Compound  Space group  System  lab value  Theory  Calculated widest gap near the Fermi level [eV]  Calculated gap between filled and empty levels [eV]
palmierite-type Ba3Nb2O8  R-3m  As substituting for Nb, 1 in 4  -  DFT-HSE06  6.281  6.281
NaBa4CuC2O10  No. 121  neutral Ba_i center, supercell size: 36 atoms  -  HISS  2.725  2.725
Ga3Al3PAs5  No. 1  -  -  MS2  1.584  1.584
BaThP2O8  C2/c  -  -  LC-ωPBE  13.39  13.39
Zn6SeTe5  No. 25  -  -  GW (G0W0@r2SCAN)  2.222  2.222
Sn3O4  No. 14  Zr_Sn center (6-fold site), doped with 16.7% zirconium  Sn3O4 (P21/c): band gap = 2.46 eV (powder, nanostructure, UV-vis diffuse reflectance)  rVV10  1.995  1.995
Ba2SrTi3O9  Cm  -  -  GW (G0W0@PBE)  3.700  3.700
MgH4O2Br2  No. 12  neutral O_i center, supercell size: 27 atoms  -  DSH  7.000  7.000
Cs2GeSe4  No. 2  neutral Se_Ge center, supercell size: 28 atoms  -  DFT-HSE06  1.599  1.599
Cd3Zn3Se5Te  No. 156  I_Se center (site 2 of 5), 1 of 15 replaced  -  DFT-r2SCAN  0.878  0.000
Sr2AlNbO6  No. 87  neutral Vac_O center (site 2 of 2), supercell size: 40 atoms  -  DFT-HSE06  3.262  1.191
K2CaHfSe4  P2/m  Sb substituting for Ca, 1 in 4  -  DFT-r2SCAN  1.494  0.000